CoAs (Pnma): theory against experiment

### Band gap
| source | value | notes |
|---|---|---|
| HISS+SOC | 0.00 eV | calculated |
| PBEsol+DMFT | 0.00 eV | calculated |
| optB88-vdW | 0.00 eV | calculated |
| DFT (PBEsol) | 0.00 eV | calculated |
| r2SCAN meta-GGA | 0.00 eV | calculated |
| PW91 | 0.00 eV | calculated |
| r²SCAN+rVV10 | 0.00 eV | calculated |
| WC | 0.00 eV | calculated |
| DFT-LDA | 0.00 eV | calculated |
| HSE06 hybrid DFT | 0.00 eV | calculated |
| DFT (PBE) | 0.00 eV | calculated |
| expt. | 0 eV | a metal, no gap |

### Formation energy
| source | value | notes |
|---|---|---|
| r2SCAN meta-GGA | -0.19 eV/atom | calculated |
| optB88-vdW | -0.162 eV/atom | calculated |
| SevenNet-l3i5 (machine-learned potential) | -0.329 eV/atom | calculated |
| PET-OMat-S (machine-learned potential) | -0.29 eV/atom | calculated |
| DFT-LDA | -0.425 eV/atom | calculated |
| r²SCAN+rVV10 | -0.219 eV/atom | calculated |
| HSE06 hybrid DFT | -0.102 eV/atom | calculated |
| MACE-MPA-0 (machine-learned potential) | -0.297 eV/atom | calculated |
| DFT (PBE) | -0.294 eV/atom | calculated |
| DFT (PBEsol) | -0.365 eV/atom | calculated |
| expt. | -40.6 kJ/mol, or -0.21 eV/atom | formation enthalpy, 298.15 K |

### Density
| source | value | notes |
|---|---|---|
| DFT (PBE) | 8.245 g/cm³ | calculated |
| DFT (PBEsol) | 8.637 g/cm³ | calculated |
| r2SCAN meta-GGA | 8.42 g/cm³ | calculated |
| r²SCAN+rVV10 | 8.5 g/cm³ | calculated |
| expt. | 8.22 g/cm³ | 300 K |
| expt. | 8.28 g/cm³ | modderite |